Computed values

crystal, space group, system, theory, remark, computed energy gap [eV], experiment
ordered Mg0.5Zn0.5O, Pmc2_1, -, LDA, -, 1.96, "Mg0.5Zn0.5O (alloy, P63mc): band gap = 4.5 eV (film)"
CdZnSSe, R3m, -, PBEsol+U, -, 0.69, "Cd0.5Zn0.5S0.5Se0.5 (wurtzite, P63mc): band gap = 2.45 eV (film, 300 K, optical transmission)"
MnFeGa2F10, C2/m, "+3% biaxial strain in the (001) plane, other dimensions held", PBE, doubtful, 0.66, -
Cd2SeS, P-4m2, -, GLLB-SC, -, 1.67, -
cubic double perovskite Ba2BiTaO6, -, -2% uniaxial strain along [001], PBE, -, 2.63, "Ba2BiTaO6 (R-3): band gap = 3.2 eV (film, 40 nm, optical absorption)"
PtNi3, P2/m, at 12 GPa, PBE, -, 0.00, -
Sc2BiO4Br, P4/mmm, -, GW (G0W0@PBEsol), -, 3.88, -
sodium yttrium tetrafluoride (NaYF4), R-3m, "+1.5% uniaxial strain along [0001], other dimensions held", revTPSS, -, 7.06, -